Computed values

Li$_5$Pt (P4/mmm, No. 123); TPSS (remark: doubtful: it includes the strain energy of another functional's geometry); enthalpy of formation: -0.21 eV per atom
BaBiO$_2$Cl (I4mm, No. 107); DFT-PBEsol; lowest zone-centre optic mode frequency (negative when imaginary): 73.54 cm-1; average high-frequency dielectric constant: 4.841; long-wavelength refractive index n$_∞$ averaged over polarisation directions: 2.200; Δn (n$_e$ − n$_o$): -0.234
wurtzite BeO (P63mc), +1% uniaxial strain along [1-100]; DFT (LDA); average high-frequency dielectric constant: 3.117; long-wavelength refractive index n$_∞$ averaged over polarisation directions: 1.766 [experiment: unstrained BeO (P63mc): electronic permittivity 2.93 (infrared Lorentz oscillator parameter), refractive index 1.724 (at 589 nm)]
Cr$_2$InGaO$_8$ (Imm2, No. 44), using the Mo$_2$InGaO$_8$ cell parameters; DFT-PBEsol (remark: without LO-TO splitting); top zone-centre optical mode: 670 cm-1
V$_9$Ti$_2$Re (Cmmm, No. 65), (010) biaxial strain, ε = +2%; DFT-PBEsol; electronic density of states near the Fermi level (within about 0.4 eV): 1.505 states/eV per atom; strain-induced change in total energy: 6.803 meV atom⁻¹; direction-averaged in-plane stress σ$_{ip}$ (positive for tension): 3.672 GPa
Na$_2$CdSnS$_4$ (I$\bar{4}$, No. 82), [110], [001] shear strain component = +1.12%; DFT-r2SCAN; average nearest-neighbor distance: 2.513 Å; minimum first-shell distance around Na: 2.727 Å; maximum first-shell Na–neighbour separation r$_{max}$: 2.832 Å
Sr$_2$ZrTiN$_4$ (P4mm, No. 99); DFT-PBEsol (remark: doubtful); electron effective mass m*: 0.27 m₀
CaMg$_4$Ge$_3$ (P4/mmm, No. 123); vdW-DF-C09; enthalpy of formation: -0.40 eV per atom
Zr2W3N5 (P-6m2); DFT-PBEsol; bulk elastic modulus: 326 GPa
ScTa$_3$Zr$_2$ (P$\bar{6}$2m, No. 189); PET-OMat-S (machine-learned potential); volume per atom: 20.6 Å3/atom
HfZr$_2$Ag (Cmmm, No. 65); WC; electronic density of states near the Fermi level (within about 0.4 eV): 0.875 states/eV per atom
H2AsPZrO6 (P3); HSE06+D3 (remark: doubtful); mixing enthalpy with respect to P$\bar{3}$ H$_2$P$_2$ZrO$_6$ and P$\bar{3}$ H$_2$As$_2$ZrO$_6$: 3.884 meV atom⁻¹
TlGaO2Cl2 (C2/c); HSE06+D3(BJ); bulk elastic modulus: 41 GPa
KRhSe$_2$ (R3m, No. 160), (0001) biaxial strain, ε = -1.5%; DFT-HSE06; volume per atom: 22.5 Å3/atom
AgZrPO$_5$ (C2/c, No. 15); r2SCAN+D3(BJ); calculated energy gap: 3.45 eV
CsAgOsO$_4$ (I$\bar{4}$, No. 82); MACE-MPA-0 (machine-learned potential); second-order elastic constant C$_{44}$: 1.70 GPa; polycrystalline Poisson's ratio ν (Hill average): 0.403; v$_L$ (polycrystal): 2.124 km/s; polycrystalline shear wave velocity: 0.855 km/s; Θ$_D$ (elastic): 100.0 K
Ti$_2$Co (I4/mcm, No. 140); DFT-r2SCAN; volume per atom: 14.7 Å3/atom [experiment: Ti2Co (Fd-3m): volume 12.70 Å³/atom (diffraction)]
Zn$_2$SnGeN$_4$ (I$\bar{4}$, No. 82), uniaxial strain ∥ [001]: +1%; DFT-r2SCAN; mean transverse normal strain: -0.378 %
ordered Ba$_{0.75}$Ca$_{0.25}$ (P4/mmm, No. 123); DFT (LDA) (remark: doubtful: the average over energy may be far from the value at the Fermi level itself, and can even change the other way); electronic density of states near the Fermi level (within about 0.2 eV): 1.409 states/eV per atom
Sr2OI2 (Ibam), +2% biaxial strain in the (100) plane; DFT-HSE06; calculated E$_g$^dir: 4.393 eV
alpha-SrSiO3 (C2/c), +1.2% biaxial strain in the (001) plane; GW (G0W0@PBEsol); calculated energy gap: 7.01 eV
NaIn$_2$SbTe$_2$ (I$\bar{4}$m2, No. 119); DFT-HSE06; calculated energy gap: 0.99 eV
Ba$_3$Sr$_2$CaSi$_2$Cl$_4$ (C2, No. 5); DFT-HSE06; enthalpy of formation: -1.51 eV per atom
SrSnTe2 (Cm); DFT-PBEsol; calculated E$_g$^dir: 0.574 eV
TiNiCo$_4$ (F$\bar{4}$3m, No. 216); rev-vdW-DF2; electronic density of states near the Fermi level (within about 0.2 eV): 1.589 states/eV per atom; spin polarization ratio near the Fermi energy: -72.36 %; largest local magnetic moment (spin contribution): 1.364 μB
AuNi$_2$Zn (I$\bar{4}$m2, No. 119); PET-OMat-S (machine-learned potential); bulk elastic modulus: 155 GPa
InGa$_2$N$_3$ (P3m1, No. 156); DFT-HSE06; calculated energy gap: 1.67 eV
La$_2$Si$_2$Te (R$\bar{3}$m, No. 166); DFT-HSE06; second-order elastic constant C$_{33}$: 133.6 GPa; second-order elastic constant C$_{44}$: 53.93 GPa; polycrystalline Poisson's ratio ν (Hill average): 0.334; v$_L$ (polycrystal): 4.173 km/s; polycrystalline shear wave velocity: 2.085 km/s; Θ$_D$ (elastic): 234.4 K
RbZnAs (P63/mmc); r2SCAN+D3(BJ); volume per atom: 27.6 Å3/atom
Rb$_2$NaRhI$_2$Br$_4$ (C2/m, No. 12); DFT-PBEsol (remark: doubtful); hole conductivity effective mass (directional harmonic mean): 2.954 m₀
ordered LiSe$_{0.75}$S$_{0.25}$ (P3m1, No. 156), [0001], [11$\bar{2}$0] shear strain component = +5.4%; DFT-r2SCAN; lowest zone-centre optic mode frequency (negative when imaginary): 13.49 cm-1
Ca2AlTaO6 (R-3); r2SCAN+D3(BJ)-ATM; static relative permittivity: 32.5 [experiment: Ca(Al0.5Ta0.5)O3 (alloy, perovskite, P21/c): static permittivity 20 (ceramic, microwave frequency)]